{"compound": "beta-gallium mononitride", "method": "PBE", "volume [Å³ per atom]": 11.8, "experiment": "GaN (P63mc): volume = 11.52 Å³/atom (diffraction)"}
{"compound": "WVGe2Si2", "space_group": "Cmmm", "method": "PET-OMat-S (machine-learned potential)", "volume [Å³ per atom]": 14.2}
{"compound": "Li4Sr3PbN4", "space_group": "I-42m", "method": "PET-OMat-S (machine-learned potential)", "volume [Å³ per atom]": 17.9}
{"compound": "ZnMg4O5", "space_group": "I4/mmm", "method": "rigid-ion Morse (force field)", "volume [Å³ per atom]": 9.4}
{"compound": "AgTl", "space_group": "Pm-3m", "method": "r2SCAN+D3(BJ)", "volume [Å³ per atom]": 22.1}
{"compound": "In5GaN6", "space_group": "P31m", "method": "r²SCAN", "volume [Å³ per atom]": 14.8}
{"compound": "SnBiAuPt", "space_group": "P3m1", "method": "PBE", "volume [Å³ per atom]": 23.9}
{"compound": "NiCoHfSi2", "space_group": "C2/m", "method": "PBEsol", "volume [Å³ per atom]": 13.1}
{"compound": "GaAs (gallium monoarsenide)", "space_group": "R-3m", "method": "r²SCAN", "volume [Å³ per atom]": 23.1, "experiment": "GaAs (F-43m): volume = 22.59 Å³/atom (diffraction)"}
{"compound": "MgCaCl4", "space_group": "C2/m", "method": "PET-MAD-S 1.6+D3(BJ) (machine-learned potential)", "volume [Å³ per atom]": 24.7}
{"compound": "AlNbO4", "space_group": "Cmmm", "method": "r²SCAN", "volume [Å³ per atom]": 10.3}
{"compound": "AlTaO4 (aluminum orthotantalate)", "space_group": "C2/m", "method": "PBEsol", "volume [Å³ per atom]": 11.8, "experiment": "volume = 11.73 Å³/atom (diffraction)"}